Calculated properties

Task: estimate the r²SCAN+D3(BJ) result for the V_Mg[0] defect in ordered Mg0.5Zn0.5O in R-3m (cell size N_atoms = 32).
Answer: M_tot per cell 2 μB and largest on-site spin moment 0.202 μB

Task: estimate the PET-MAD-S 1.6 (machine-learned potential) result for the Zr_Ti defect in CuTiSb in P6_3/mmc (1 in every 12 substituted).
Answer: substitution energy E_sub -0.47 eV

Q: What does PBEsol give for a (100) film of Ba4Sr (about 11 Å thick ({210} on the underlying cubic axes), with Cs for the outermost Ba)?
A: The N(E) within ~0.2 eV of EF is 1.430 states/eV per atom.

Q: What does PET-OMAD-S (machine-learned potential) give for molybdenum diphosphide (MoP2) in C2/m?
A: The V/N is 14.3 Å^3/atom.

As measured, CdBiS2Br (C2/m) has a volume of 24.94 Å³/atom (293 K, diffraction).
Task: estimate the MACE-MPA-0 (machine-learned potential) result for CdBiS2Br in C2/m.
Answer: V/N 26.3 Å^3/atom

Task: estimate the LDA result for the S_O defect (site 3 of 3) in Sn3HfO8 in C2/m (1 in every 16 substituted).
Answer: substitution energy E_sub 4.14 eV

Task: estimate the PBE result for TiSiC2 in R3m (remark: doubtful: it includes the strain energy of another functional's geometry).
Answer: ΔHf -0.11 eV per atom

Q: What does MACE-MPA-0 (machine-learned potential) give for ordered Rb0.5Na0.5Ta2O6 in F-43m?
A: The max. Γ phonon freq. (computed cell) is 810.6 cm^-1.

Task: estimate the SCAN result for ordered GaAs0.25P0.75 in P-43m (remark: doubtful: the cell isn't fully relaxed).
Answer: ΔHf -0.43 eV per atom

Task: estimate the BLYP+D3 result for the Ba_K defect (10-fold site) in ZnK3H5 in I4/mcm (1 in every 12 substituted) (remark: doubtful).
Answer: M_tot per cell 0.218 μB and largest on-site spin moment 0.050 μB

Task: estimate the PBEsol+D3(BJ) result for the As_S defect (site 4 of 4) in SrB4S7 in Pmn2_1 (x_As = 7.14%).
Answer: M_tot per cell 1 μB and largest on-site spin moment 0.279 μB

Q: What does r2SCAN give for the (11-20) surface of barium hexafluorostannate (BaSnF6) in R-3 (7.6 Å thick film)?
A: The valence band maximum below the vacuum level is 9.87 eV.

Experiment gives SnSe (orthorhombic (GeS-type, Pnma)) an electron affinity of 4.03 eV ((100) face, photoemission plus optical absorption).
Q: What does rev-vdW-DF2 give for a two-dimensional (2D) nanosheet of orthorhombic tin selenide in Pnma (1 layer thick)?
A: The conduction band minimum below the vacuum level is 3.54 eV.

Task: estimate the r2SCAN result for the Si_As defect in ordered GaP0.5As0.25Sb0.25 in Amm2 (1 in every 4 substituted).
Answer: substitution energy E_sub 1.33 eV

Measurements on HgTe (F-43m) find an electron affinity of 5.5 eV.
Task: estimate the PBE result for the (110) surface of zinc-blende mercury telluride (14.1 Å thick film).
Answer: conduction band minimum below the vacuum level 4.66 eV

Task: estimate the PBE+D3(BJ) result for the Zr_Hf defect (site 4 of 5) in ordered HfS1.2Se0.8 in P3m1 (1 in every 15 substituted).
Answer: lattice parameter along the a axis 3.652 angstrom, c lattice constant 29.46 angstrom, average distance from the dopant site to its 6 nearest neighbors 2.564 angstrom and ΔV_atom/V_atom -0.007 %

Task: estimate the PBE+D3(BJ) result for a two-dimensional (2D) nanosheet of cadmium chloride (CdCl2) in R-3m (2-layer stack).
Answer: average nearest-neighbor distance 2.658 angstrom, thickness excluding van der Waals radii 8.795 angstrom and average interlayer spacing 5.888 angstrom

Task: estimate the WC result for the (110) surface of LaCeMg2 in Fm-3m (5.4 Å thick film) (remark: doubtful: it includes the strain energy of another functional's geometry).
Answer: surface energy γ 0.82 J/m²

Q: What does PBEsol give for the Au_Pt defect (next to 8 Co and 4 Mn) in Pt2Co3Mn3 in P4mm (x_Au = 25%) (remark: not the ground state)?
A: The N(E) within ~0.4 eV of EF is 1.081 states/eV per atom, the spin polarization near EF is -38.04 %, the M_tot per cell is 33.28 μB and the largest on-site spin moment is 3.541 μB.

Task: estimate the MACE-MPA-0 (machine-learned potential) result for the As_Si defect in titanium monosilicide (TiSi) in Cmmm (1-in-16 doping, with +0.8% equibiaxial strain parallel to (010)).
Answer: substitution energy E_sub 0.38 eV

Q: What does PBEsol give for the V_Ti[0] defect in ordered Zr0.5Ti0.5C in R-3m (cell size N_atoms = 28)?
A: The N(E) within ~0.4 eV of EF is 0.285 states/eV per atom.

Q: What does PBE give for Cd2SSe in R-3m?
A: The ΔHf is -0.49 eV per atom.

Q: What does PET-OMAD-S (machine-learned potential) give for MoTiN2 in P-6m2?
A: The bulk modulus K is 295 GPa.

Task: estimate the HSE06 result for the Se_S[0] defect (site 2 of 4) in a sheet of Hf3S4Se2 (cell size N_atoms = 27).
Answer: computed largest Eg near the Fermi energy 1.685 eV and computed ε(lowest unoccupied) − ε(highest occupied) 1.685 eV